Compound	Space group	System	Theory	Remark	Result	lab value
cubic Al2PAs	F-43m	-	r2SCAN meta-GGA	doubtful: it includes the strain energy of another functional's geometry	total energy with respect to the P-4m2-ordered phase 1.551 meV per atom	-
monoclinic GaAl2P2As	Cm	-	GFN1-xTB (tight binding)	-	volume 21.8 Å³ per atom	-
orthorhombic K2NaInAs2	Ibam	on the lattice of K2NaGaAs2	DFT (PBE)	-	mean NN distance 2.968 Å; average distance from the In site to its 4 nearest neighbors 2.736 Å	-
orthorhombic MnAl6	-	+1.5% biaxial strain in the (001) plane	DFT (PBE)	-	volume 15.6 Å³ per atom	-
CoIr2NiSi4	Pm	-0.5% biaxial strain in the (001) plane	DFT (PBE)	-	volume 13.3 Å³ per atom	-
orthorhombic CdZn2HgSe2Te2	Cmm2	+6.75% shear strain between [010] and [100]	r2SCAN meta-GGA	-	energy difference ΔE with respect to the unstrained lattice 4.946 meV per atom; τ 0.801 GPa	-
triclinic MgCdZnO3	P1	P1 order with 69% unlike pairs	DFT (PBEsol)	-	theoretical band-gap energy 0.76 eV	-
orthorhombic B2NAs	Amm2	-	rVV10	-	volume 14.0 Å³ per atom	-
Ga4TeSe2S	P3m1	-	GW (G0W0 from PBE)	-	theoretical band-gap energy 1.32 eV	-
PbSnAs2	R3m	-	PET-OMAD-S+D3(BJ) (machine-learned potential)	-	volume 31.5 Å³ per atom	-
monoclinic Sr2ZrSnO6	C2/m	-	DFT (PBEsol)	doubtful: it includes the strain energy of another functional's geometry	E_f -2.89 eV per atom	-
rocksalt columbium carbide	Fm-3m	-	DFT (PBEsol)	-	near-Fermi-level density of states (DOS, window half-width ≈ 0.2 eV) 0.361 states/eV per atom; average vF 8.205 10⁵ m/s	-
rhombohedral ScInO3	R-3c	-	r2SCAN meta-GGA	-	orientationally averaged effective hole mass (harmonic average) 0.829 m_0	-
rhombohedral Ga2TeSe	R3m	-	HSEsol	-	theoretical band-gap energy 0.86 eV	GaTe0.5Se0.5 (alloy, monoclinic, C2/m): band gap = 1.8 eV (nanostructure, photoluminescence)
cubic Ti4Co7Ge6	Im-3m	+2% uniaxial strain along [111]	DFT (PBEsol)	-	theoretical band-gap energy 0.00 eV	-
cubic AuIn3	Pm-3n	-	DFT (PBE)	-	E_f 0.00 eV per atom	-